Calculated properties

We ran HSE06 hybrid DFT on Ca2BiVO6 (130) [Cmc2_1] (top layer CaO, then O, from the bulk band edges) and found that its ionization energy is 5.9 eV.
When the (10-1) surface of GdTa3O9 [P21/m] (ending in Gd over 2 O, from the bulk band edges) is calculated with r2SCAN meta-GGA, the EA is 2.5 eV.
When Se on P's site in AlGeP [P3m1] (site 1b at 1/3 2/3 0.08) is calculated with r²SCAN with HSE06 band edges (remark: further charges may be stable), the (0/1+) charge transition level above the VBM is 1.25 eV and the (0/1+) charge transition level below the CBM is 0.04 eV.
We ran HSE06 hybrid DFT on As on N's site in wurtzite AlN [P63mc] (remark: As_N can rearrange into a lower defect; at or just beyond a band edge in HSE06) and found that its (1−/0) charge transition level above the VBM is 5.73 eV and its (1−/0) charge transition level below the CBM is -0.13 eV.
We ran HSE06 hybrid DFT on the platinum interstitial (Pt_i) in quartz (silicon(IV) oxide) [P3_221] and found that its no-phonon line energy for electron trapping by the defect in charge state +1 is 4.21 eV, its reorganization energy for electron capture by the q = +1 defect is 1.46 eV, its vertical emission energy for radiative electron capture by the +1 state is 2.75 eV and its emission FWHM at 300 K for electron capture in charge state +1 is 0.81 eV.
We ran r2SCAN meta-GGA on matlockite-type samarium oxide chloride (remark: 4f levels left out) and found that its ΔE_hull is 0.0 meV atom⁻¹ and its crystallographic density Dx is 6.26 g/cm³.
We ran DD-RSH-CAM on nitrogen replacing carbon (N_C) in Al4CO4 (aluminium tetraoxycarbide) [Cmc2_1] (remark: further charges may be stable) and found that its (0/1+) charge transition level above the VBM is 5.89 eV, its (0/1+) charge transition level below the CBM is 0.83 eV, its (1−/0) charge transition level above the VBM is 6.55 eV and its (1−/0) charge transition level below the CBM is 0.17 eV.
We ran r²SCAN with HSE06 band edges on nitrogen replacing sulfur (N_S) in Cu3PSe2S2 [Pmn2_1] (at the chemical potential limit most favorable to the defect) and found that its defect formation energy of the 0 charge state for EF at the valence band edge is 2.19 eV and its defect formation energy of the -1 charge state for EF at the valence band edge is 2.25 eV.
When Cu3AsSeS3 (001) [Cm] (top layer CuAs, then 2 S) is calculated with r2SCAN meta-GGA, the workfunction is 4.6 eV.
We ran r²SCAN+U on the (0001) surface of YCrTeO6 [P-31c] (ending in half a plane of Y over 3 O, from the bulk band edges) and found that its EA is 3.8 eV.
We ran r2SCAN meta-GGA on Ru2PdGa3 (001) [Cmmm] (top layer a half layer of Ga, then Ru2Pd) and found that its workfunction is 4.6 eV.
We ran r2SCAN meta-GGA on W3B (001) [Cmcm] (top layer W, then W) and found that its workfunction is 4.4 eV.
We ran r2SCAN meta-GGA on a neutral gallium monovacancy (V_Ga) in Ba2GaTaO6 [Fm-3m] (under gallium-rich conditions) and found that its unrelaxed defect formation energy is 11.38 eV and its Δμ_tot is 1 Bohr magnetons.
We ran r²SCAN+rVV10 on ZnSnSbAs (110) [Cc] (top layer Zn, then As and, on the other side, top layer Sb, then Zn) and found that its average surface energy is 0.73 J/m² and its tensile surface stress averaged over both faces and all in-plane directions is 1.2 N/m.
When tetragonal cobalt monoselenide [P4/nmm] is calculated with r²SCAN+rVV10, the volume per atom is 18 Å3/atom. As measured, CoSe (P63/mmc) has a volume of 15.12 Å³/atom (diffraction).
When the (110) surface of PdGa5 [I4/mcm] (ending in 2 Ga over Ga) is calculated with r2SCAN meta-GGA, the workfunction is 4.3 eV.
We ran r²SCAN with HSE06 band edges on lithium replacing beryllium (Li_Be) in BeCdGe2P4 [I-4] and found that its (1−/0) charge transition level above the VBM is 0.04 eV and its (1−/0) charge transition level below the CBM is 1.68 eV.
When He migration by the interstitial mechanism in Si (diamond-cubic, charge 0) is calculated with r2SCAN meta-GGA, the migration energy for three-dimensional diffusion is 0.75 eV.
We ran r²SCAN+rVV10 on Th3P4-type La3Se4 (211) (top layer Se, then Se and La) and found that its workfunction is 3.9 eV.
When antisite sulfur on the boron sublattice (S_B) in CuHg2BS4 [I-4] (at the chemical potential limit most favorable to the defect) is calculated with r²SCAN with HSE06 band edges, the defect formation energy of the +1 charge state for EF at the valence band edge is 2.35 eV and the defect formation energy of the -1 charge state for EF at the valence band edge is 3.95 eV.
When BaBAsS4 (001) [Pnma] (top layer Ba, then 2 S, from the bulk band edges) is calculated with HSE06 hybrid DFT, the ionization energy is 5.3 eV.
When hole self-trapping in RbSbS2 [P-1] is calculated with r²SCAN+rVV10, the stabilisation energy of the self-trapped state is 0.34 eV, the trap level above the valence band edge is 0.98 eV, the strain energy of the distorted lattice is 0.64 eV and the hopping activation energy Ea is 0.12 eV.
We ran r²SCAN+rVV10 on the (10-11) surface of K3P (tripotassium phosphide) [P6_3/mmc] (top layer K, then 2 K, from the bulk band edges) and found that its EA is 1.4 eV.
When Mg vacancy in wadsleyite (Mg2SiO4) [Imma] (site 4a at 0 0 0) is calculated with r²SCAN with HSE06 band edges (remark: further charges may be stable), the no-phonon line energy for electron trapping by the defect in charge state -1 is 4.44 eV, the reorganization energy for electron capture by the q = -1 defect is 1.31 eV, the mean phonon energy ħω for electron capture at q = -1 is 85 meV, the lower limit on the Huang–Rhys factor for electron capture by a center of charge -1 is 15.5, the classical ΔEb for nonradiative electron capture at charge -1 is 1.88 eV and the vertical emission energy for radiative electron capture by the -1 state is 3.13 eV.